Calculated properties

1. antifluorite diberyllium boride (Fm-3m, cubic): BLYP elastic constant C33 257 GPa, elastic constant C44 138 GPa, elastic constant C66 138 GPa
2. rock-salt BaS (Fm-3m): HSEsol electronic contribution to the dielectric constant 4.40; vs experiment: electronic permittivity 4.64 (rock-salt)
3. NaNO2 (Imm2): RPBE volume per atom 15.4 A^3/atom; vs experiment: volume 13.92 Å³/atom (diffraction)
4. Magnéli phase tetravanadium heptoxide: r²SCAN+rVV10 net spin moment 0.55 Bohr magnetons per atom
5. gadolinium hexaboride (GdB6) (Pm-3m, cubic): LAK isotropic shear modulus 100 GPa, E_iso 253 GPa, isotropic transverse contraction ratio 0.265, elastic constant C11 486 GPa, elastic constant C12 25.8 GPa, elastic constant C13 25.8 GPa; vs experiment: Young's modulus 209 GPa (polycrystal, 96.7% dense), C11 467 GPa (single crystal, 200 K, ultrasonic), C12 51 GPa (single crystal, 200 K, ultrasonic)
6. eitelite Na2MgC2O6: HSEsol K_0 75 GPa; vs experiment: bulk modulus 71.1 GPa (single crystal, synchrotron single-crystal XRD in a diamond-anvil cell to 13.7 GPa)
7. langasite-type CTGS: HSE06 hybrid DFT total (electronic + ionic) dielectric constant 26.8; vs experiment: static permittivity 24.6 (langasite type, single crystal, along c, 290 K)
8. IrZr (Pm-3m, cubic): RPBE formation energy -0.78 eV atom⁻¹
9. Sb5O7I (P21/c), on the r2SCAN+rVV10 structure: G0W0 from r²SCAN, plus r²SCAN's shift by spin-orbit coupling computed smallest direct gap 4.11 eV; vs experiment: optical gap 3.3 eV (2MC, single crystal, 298 K, optical absorption edge)
10. Mn2SiO4 (Pnma): BEEF-vdW computed bandgap 1.85 eV
11. La3S4 (I-43d): revPBE net spin moment 0.00 Bohr magnetons per atom
12. C40 chromium disilicide: DFT (PBEsol) length of lattice vector a 4.368 Å, unit cell dimension c 6.321 Å; vs experiment: a = 4.428, c = 6.363 Å (hexagonal)
13. B2 ruthenium aluminide (Pm-3m, cubic): HSEsol net spin moment 0.09 Bohr magnetons per atom
14. alpha-tin monosulfide: r2SCAN meta-GGA electronic contribution to the dielectric constant 11.1; vs experiment: electronic permittivity 19 (single crystal, along b, 300 K, oscillator fit to polarised far-infrared reflectivity)
15. β-sodium ferrite: r2SCAN meta-GGA volume per atom 13.4 A^3/atom; vs experiment: volume 13.60 Å³/atom (diffraction)
16. monoclinic chromium(II) sulfide: r²SCAN+D4 formation energy -0.93 eV atom⁻¹; vs experiment: formation enthalpy -155.6 kJ/mol (monoclinic, 298 K)
17. orthorhombic Ruddlesden–Popper La4310 (Cmce, orthorhombic): r²SCAN+rVV10 volume per atom 12.1 A^3/atom; vs experiment: volume 12.16 Å³/atom (diffraction)
18. lacunar spinel V4GaSe8 (F-43m, cubic): optB86b-vdW formation energy -0.75 eV atom⁻¹
19. BiMnO3 (C2/c): DFT-LDA computed smallest direct gap 0.20 eV; vs experiment: band gap 0.9 eV (monoclinic distorted perovskite, powder, soft X-ray emission and absorption)
20. vacancy-ordered double perovskite rubidium hexabromostannate: DFT (PBEsol) formation energy -1.21 eV atom⁻¹
21. antifluorite magnesium germanide: r²SCAN+D3 volume per atom 21.1 A^3/atom
22. Ru2USi2 (I4/mmm, tetragonal): RPBE (remark: in its own antiferromagnetic order) net spin moment 0.00 Bohr magnetons per atom
23. titanium trisulfide (TiS3) (P2_1/m, monoclinic): RPBE highest Γ-point phonon frequency including LO-TO splitting 552 cm^-1
24. H-phase AlTi2N: r2SCAN meta-GGA isotropic transverse contraction ratio 0.193, elastic constant C11 340 GPa, elastic constant C12 72.9 GPa, elastic constant C13 94.1 GPa; vs experiment: Poisson's ratio 0.18 (MAX phase, hexagonal)